First-principles data

Formula; Symmetry; System; Functional; Mean atomic volume [Å^3/atom]; experiment
Ti2Ag; I4/mmm; at 4.5 GPa; DFT-LDA; 15.5; -
HfZrMo4; F-43m; -; PET-OMat-S (machine-learned potential); 18.2; -
Ca2TaZrO6; P4/mmm; P = 2.5 GPa; DFT-LDA; 12.8; -
NbAl5; R-3c; -; DFT (PBE); 16.4; -
cesium hexafluorosilicate; Fm-3m; -; PET-MAD-S 1.6 (machine-learned potential); 19.5; volume 19.52 Å³/atom (diffraction)
Ba2SrWO6; R-3; -; DFT (PBEsol); 15.6; -
V6NiSi; Pm-3; -; DFT (PBE); 12.9; -
AlBN2; R3m; -; PET-MAD-S 1.6+D3(BJ) (machine-learned potential); 8.1; -